DFT results

1. GeBi2Te4, ultrathin sheet: DFT-PBEsol min. optical phonon freq. at Γ (imag. as negative) 29.50 cm-1
2. InGaO3 (R32): MACE-MPA-0 (machine-learned potential) volume 11.6 Å³ per atom; vs experimental value: InGaO3 (P63/mmc): volume = 11.42 Å³/atom (diffraction)
3. Pt2IrNiSi4 (Pm), +3% uniaxial strain along [001]: DFT (LDA) mean density of states in a window of roughly ±0.2 eV centred on E_F 0.267 states/eV per atom
4. GaBP2 (P-4m2): DFT-PBE conduction-band effective mass 0.26 m0
5. AuBiO2 (P4mm): DFT-HSE06 theoretical band gap 0.00 eV
6. Tl2CO (P3m1), on the lattice of In2CO: LAK mean density of states in a window of roughly ±0.2 eV centred on E_F 0.172 states/eV per atom, Fermi velocity averaged over the Fermi surface 5.493 10⁵ m/s
7. ScAlO3 (R32): SevenNet-l3i5+D3(BJ) (machine-learned potential) volume 10.1 Å³ per atom; vs experimental value: ScAlO3 (Pnma): volume = 9.30 Å³/atom (293 K, diffraction)
8. GeO2 (C2/c): DFT-PBEsol ΔH_f -1.62 eV per atom; vs experimental value: GeO2 (phase not stated): formation enthalpy = -558 kJ/mol, or -1.93 eV/atom (298 K)
9. WMoTeSe3 (P1), +2% uniaxial strain along [001], other dimensions held: r2SCAN+rVV10 conduction-band effective mass 0.80 m0
10. TlCl (Fm-3m), +2.25% uniaxial strain along [001]: DFT-PBE volume 35.2 Å³ per atom; vs experimental value: unstrained TlCl (Pm-3m): volume = 29.68 Å³/atom (diffraction)
11. Sr3CrN3 (P63/m): DFT-PBEsol theoretical band gap 0.00 eV
12. Ir2PtCuAl8 (C222), +2.4% uniaxial strain along [001]: DFT-PBEsol theoretical band gap 0.00 eV
13. Ga3PAs2 (Imm2): revPBE conduction-band effective mass 0.07 m0
14. Ni2AuInSb (P3m1), on the lattice of Ni2CuInSb: WC theoretical band gap 0.00 eV
15. ordered InP0.125As0.875 (I-42m), +0.75% biaxial strain in the (110) plane: MACE-MPA-0 (machine-learned potential) volume 29.5 Å³ per atom
16. SrPb2Si2 (P-3m1): DFT-PBEsol D_calc 6.633 g/cm3, average nearest-neighbor distance ⟨d_NN⟩ 2.900 Å, lattice parameter along the a axis 4.817 Å, unit-cell parameter c 6.955 Å, mean distance between the lead site and the 4 closest atoms 2.860 Å
17. InSc4AlSb6 (Cm): DFT-PBE mean distance between the scandium site and the 4 closest atoms 2.861 Å
18. SnZnPCl, sheet: HSE03 (remark: doubtful) electron affinity 4.25 eV
19. NbVN2 (Pmm2), +0.75% biaxial strain in the (001) plane: DFT-r2SCAN volume 9.8 Å³ per atom
20. TaPtSe2Te2 (Pm): PBE+D3(BJ) mean density of states in a window of roughly ±0.2 eV centred on E_F 0.588 states/eV per atom
21. K4PtPdF12 (R-3m): PBE0@PBE theoretical band gap 4.53 eV
22. LuAlO3 (R3c), +0.8% biaxial strain in the (0001) plane: DFT-PBEsol harmonic mean of the directional hole effective masses 0.879 m0, strain energy 1.749 meV per atom, average in-plane stress (σ_xx + σ_yy)/2 (tensile > 0) 3.781 GPa
23. YInN2 (P21/m), +3% biaxial strain in the (010) plane, other dimensions held: DFT-PBEsol strain energy 26.86 meV per atom, average in-plane stress (σ_xx + σ_yy)/2 (tensile > 0) 9.920 GPa
24. ZrSi3O8 (P-4m2): DFT-PBEsol volume 19.9 Å³ per atom